Compound, Space group, Functional, Remark, Result, experiment
Sr2PtN2, I4/mmm, DFT-r2SCAN, -, bandgap pressure coefficient α_P -11.4 meV/GPa; calculated V(dE_g/dV) 0.87 eV; calculated derivative of the smallest direct gap with respect to ln V 0.73 eV; d(log moment)/d(log volume) 0.22; bulk modulus (K) 76.1 GPa, -
monoclinic K2TeBr6, "P21/c, monoclinic", r²SCAN+rVV10, -, bandgap pressure coefficient α_P -117 meV/GPa; calculated V(dE_g/dV) 1.75 eV; calculated derivative of the smallest direct gap with respect to ln V 0.72 eV; bulk modulus (K) 14.9 GPa, -
Sr3B6O13H2, "P-1, triclinic", DFT-r2SCAN, -, bandgap pressure coefficient α_P 73.0 meV/GPa; calculated V(dE_g/dV) -6.42 eV; calculated derivative of the smallest direct gap with respect to ln V -6.42 eV; bulk modulus (K) 87.9 GPa, -
CaMg2MnSe4, I4/mmm, DFT-r2SCAN, -, bandgap pressure coefficient α_P 2.9 meV/GPa; calculated V(dE_g/dV) -0.18 eV; calculated derivative of the smallest direct gap with respect to ln V -1.07 eV; d(log moment)/d(log volume) 0.13; bulk modulus (K) 62.5 GPa, -
C12H12Cl3N2Sb, "P-1, triclinic", r²SCAN+rVV10, -, bandgap pressure coefficient α_P -71.3 meV/GPa; calculated V(dE_g/dV) 0.88 eV; calculated derivative of the smallest direct gap with respect to ln V 0.88 eV; bulk modulus (K) 12.3 GPa, -
Ba(C2H2O4)(C2O4)·2H2O, "C2/c, monoclinic", r²SCAN+rVV10, -, bandgap pressure coefficient α_P 37.6 meV/GPa; calculated V(dE_g/dV) -1.25 eV; bulk modulus (K) 33.2 GPa, -
marcasite-type FeSe2, "Pnnm, orthorhombic", DFT-r2SCAN, -, bandgap pressure coefficient α_P 3.7 meV/GPa; calculated V(dE_g/dV) -0.47 eV; calculated derivative of the smallest direct gap with respect to ln V -1.67 eV; bulk modulus (K) 125 GPa, "bulk modulus 114.1 GPa (marcasite-type orthorhombic, single crystal, 300 K, single-crystal X-ray microdiffraction in diamond anvil cell)"
La5V2O12, C2, r²SCAN+U, -, bandgap pressure coefficient α_P -9.1 meV/GPa; calculated V(dE_g/dV) 1.16 eV; calculated derivative of the smallest direct gap with respect to ln V -0.33 eV; d(log moment)/d(log volume) 0.04; bulk modulus (K) 127 GPa, -
NiRbBr3, "P63/mmc, hexagonal", r²SCAN+U+rVV10, -, bandgap pressure coefficient α_P -34.8 meV/GPa; calculated V(dE_g/dV) 0.74 eV; calculated derivative of the smallest direct gap with respect to ln V 0.90 eV; d(log moment)/d(log volume) 0.06; bulk modulus (K) 21.2 GPa, -
TiInCuS3, "P21/m, monoclinic", DFT-r2SCAN, -, bandgap pressure coefficient α_P -76.4 meV/GPa; calculated V(dE_g/dV) 2.69 eV; calculated derivative of the smallest direct gap with respect to ln V 2.12 eV; bulk modulus (K) 35.2 GPa, -
C5H11Cl2N3, "P21, monoclinic", r²SCAN+rVV10, -, bandgap pressure coefficient α_P -72.3 meV/GPa; calculated V(dE_g/dV) 1.12 eV; calculated derivative of the smallest direct gap with respect to ln V 1.00 eV; bulk modulus (K) 15.4 GPa, -
Bi2Ca2Ba, "P-3m1, trigonal", r²SCAN+rVV10, -, bandgap pressure coefficient α_P -32.6 meV/GPa; calculated V(dE_g/dV) 0.98 eV; bulk modulus (K) 29.9 GPa, -
Pr3CCl5, C2/c, r²SCAN+rVV10, 4f levels left out, bandgap pressure coefficient α_P -20.8 meV/GPa; calculated V(dE_g/dV) 0.81 eV; calculated derivative of the smallest direct gap with respect to ln V 0.46 eV; bulk modulus (K) 38.9 GPa, -
WSb3P6O24, "R3, rhombohedral", r²SCAN+U, -, bandgap pressure coefficient α_P -35.9 meV/GPa; calculated V(dE_g/dV) 1.99 eV; calculated derivative of the smallest direct gap with respect to ln V 7.11 eV; bulk modulus (K) 55.4 GPa, -
AlIn3O6, "R-3, rhombohedral", DFT-r2SCAN, -, bandgap pressure coefficient α_P 38.5 meV/GPa; calculated V(dE_g/dV) -6.96 eV; calculated derivative of the smallest direct gap with respect to ln V -6.27 eV; bulk modulus (K) 181 GPa, -
MnZn2O4, "P4322, tetragonal", r²SCAN+U, -, bandgap pressure coefficient α_P 15.7 meV/GPa; calculated V(dE_g/dV) -2.89 eV; calculated derivative of the smallest direct gap with respect to ln V -3.01 eV; d(log moment)/d(log volume) 0.49; bulk modulus (K) 184 GPa, -
CuKPO4, "P21, monoclinic", DFT-r2SCAN, -, bandgap pressure coefficient α_P 33.3 meV/GPa; calculated V(dE_g/dV) -1.75 eV; calculated derivative of the smallest direct gap with respect to ln V -1.74 eV; d(log moment)/d(log volume) -0.05; bulk modulus (K) 52.4 GPa, -
IrZnBa3O6, "C2/c, monoclinic", DFT-r2SCAN, -, bandgap pressure coefficient α_P -32.8 meV/GPa; calculated V(dE_g/dV) 3.14 eV; d(log moment)/d(log volume) 0.07; bulk modulus (K) 95.5 GPa, -
C2H3O3PPb, "R-3, rhombohedral", r²SCAN+rVV10, -, bandgap pressure coefficient α_P -138 meV/GPa; calculated V(dE_g/dV) 2.45 eV; calculated derivative of the smallest direct gap with respect to ln V 1.77 eV; bulk modulus (K) 17.7 GPa, -
TiSc2Ag2S6, "P-31m, trigonal", DFT-r2SCAN, -, bandgap pressure coefficient α_P -43.0 meV/GPa; calculated V(dE_g/dV) 2.89 eV; calculated derivative of the smallest direct gap with respect to ln V 2.48 eV; bulk modulus (K) 67.2 GPa, -
SrPd2F6, C2/m, r²SCAN+rVV10, -, bandgap pressure coefficient α_P 14.2 meV/GPa; calculated V(dE_g/dV) -0.37 eV; calculated derivative of the smallest direct gap with respect to ln V 0.54 eV; bulk modulus (K) 26.1 GPa, -
monoclinic AgSbS2, "C2/c, monoclinic", DFT-r2SCAN, -, bandgap pressure coefficient α_P -86.7 meV/GPa; calculated V(dE_g/dV) 2.01 eV; calculated derivative of the smallest direct gap with respect to ln V 2.05 eV; bulk modulus (K) 23.1 GPa, -
ZrSn2O6, P-31m, DFT-r2SCAN, -, bandgap pressure coefficient α_P 37.4 meV/GPa; calculated V(dE_g/dV) -7.40 eV; calculated derivative of the smallest direct gap with respect to ln V -7.40 eV; bulk modulus (K) 198 GPa, -
MgHgZn2S4, I-42m, DFT-r2SCAN, -, bandgap pressure coefficient α_P 50.6 meV/GPa; calculated V(dE_g/dV) -3.44 eV; calculated derivative of the smallest direct gap with respect to ln V -3.44 eV; bulk modulus (K) 68.0 GPa, -
La3Si2O7Cl3, P21, DFT-r2SCAN, -, bandgap pressure coefficient α_P 44.6 meV/GPa; calculated V(dE_g/dV) -3.79 eV; calculated derivative of the smallest direct gap with respect to ln V -3.81 eV; bulk modulus (K) 85.0 GPa, -
Ti2Ca2O5Se2, "C2/m, monoclinic", DFT-r2SCAN, -, bandgap pressure coefficient α_P 114 meV/GPa; calculated V(dE_g/dV) -9.44 eV; calculated derivative of the smallest direct gap with respect to ln V -10.1 eV; bulk modulus (K) 82.7 GPa, -
ThCa2Si8O20, "I422, tetragonal", DFT-r2SCAN, -, bandgap pressure coefficient α_P 24.5 meV/GPa; calculated V(dE_g/dV) -3.11 eV; calculated derivative of the smallest direct gap with respect to ln V -3.23 eV; bulk modulus (K) 127 GPa, -
SnPtSe4, "C2/m, monoclinic", r²SCAN+rVV10, -, bandgap pressure coefficient α_P -122 meV/GPa; calculated V(dE_g/dV) 4.20 eV; calculated derivative of the smallest direct gap with respect to ln V 2.13 eV; bulk modulus (K) 34.4 GPa, -
CrAgBaSe3, "P21/m, monoclinic", DFT-r2SCAN, -, bandgap pressure coefficient α_P 23.4 meV/GPa; calculated V(dE_g/dV) -1.18 eV; calculated derivative of the smallest direct gap with respect to ln V -1.18 eV; d(log moment)/d(log volume) 0.37; bulk modulus (K) 50.5 GPa, -
Ca2MgTeO6, P21/c, DFT-r2SCAN, -, bandgap pressure coefficient α_P 61.5 meV/GPa; calculated V(dE_g/dV) -8.64 eV; calculated derivative of the smallest direct gap with respect to ln V -8.73 eV; bulk modulus (K) 141 GPa, -
Rb3SmP2S8, P21, r²SCAN+rVV10, 4f levels left out, bandgap pressure coefficient α_P -68.3 meV/GPa; calculated V(dE_g/dV) 1.48 eV; calculated derivative of the smallest direct gap with respect to ln V 1.53 eV; bulk modulus (K) 21.7 GPa, -
CrOCl, Pmmn, r²SCAN+U+rVV10, -, bandgap pressure coefficient α_P -10.2 meV/GPa; calculated V(dE_g/dV) 0.32 eV; calculated derivative of the smallest direct gap with respect to ln V 0.09 eV; d(log moment)/d(log volume) 0.04; bulk modulus (K) 31.5 GPa, "bulk modulus 29 GPa (orthorhombic FeOCl-type layered ambient phase, single crystal, single-crystal x-ray diffraction in diamond anvil cell)"